When WTlOI2Br2 (C2/m) is calculated with optB86b-vdW (remark: doubtful: it includes the strain energy of another functional's geometry), the formation energy referenced to the C2/m phases of WTlOBr4 and WTlOI4 is 3.720 meV per atom.
When InAl6P7 (Imm2) is calculated with vdW-DF2, the heat of formation is -0.78 eV atom⁻¹.
When 1T-CrSe2 is calculated with rVV10, the atomic volume is 20.9 Å3/atom.
When Ge4CuSSe4 (R3m) is calculated with MACE-MPA-0 (machine-learned potential), the GH is 9.02 GPa, the Hill-averaged Young's modulus is 24.24 GPa, the elastic stiffness c11 is 72.88 GPa, the elastic stiffness c12 is 33.67 GPa, the elastic stiffness c13 is 14.35 GPa and the elastic stiffness c33 is 20.27 GPa.
When CuAu-I-type MnPd (+1% uniaxial strain along [001]) is calculated with PBEsol, the atomic volume is 14.0 Å3/atom. In experiments on unstrained MnPd (P4/mmm), the volume is 14.84 Å³/atom (diffraction).
We ran BEEF-vdW on ZnMoF6 (R-3) and found that its magnetic moment per atom is 0.25 μB per atom.
When Al4As2PSb (I-4) is calculated with AM05, the atomic volume is 23.8 Å3/atom.
When BeO (P42/mnm) (-1% uniaxial strain along [110]) is calculated with PBEsol, the lowest q = 0 optical phonon frequency ν_opt (minus sign if imaginary) is 178.0 cm^-1.
We ran HSEsol on SiSn3O8 (C2/m) and found that its calculated lowest direct bandgap is 3.094 eV.
We ran HSEsol on Rb4Sr4AsPBi2 (I4mm) and found that its calculated E_gap is 1.34 eV.
When Ga4P2AsSb (P3m1) (+2% uniaxial strain along [1-100]) is calculated with r2SCAN, the lowest q = 0 optical phonon frequency ν_opt (minus sign if imaginary) is 44.24 cm^-1.
When Y4Sc2WO12 (P1) is calculated with WC (remark: doubtful: it includes the strain energy of another functional's geometry), the formation energy referenced to the R-3 phases of Sc6WO12 and Y6WO12 is 10.31 meV per atom.
We ran PBEsol on EuOH (R-3m) and found that its ρ is 7.092 g/cm³, its mean nearest-neighbour distance is 2.300 Å, its unit-cell parameter a is 3.819 Å, its lattice constant c is 18.79 Å and its average H-site bond length (10 nearest neighbors) is 2.550 Å.
We ran rSCAN on ScAuAg2 (I4/mmm) and found that its heat of formation is -0.39 eV atom⁻¹.
When CsKRb2Li4Te4 (I4mm) (+1.5% biaxial strain in the (001) plane, other dimensions held) is calculated with HSE06, the calculated lowest direct bandgap is 3.041 eV.
We ran PBEsol on Co2PdSn4 (R-3m) (+2.25% biaxial strain in the (0001) plane) and found that its lowest q = 0 optical phonon frequency ν_opt (minus sign if imaginary) is 87.94 cm^-1.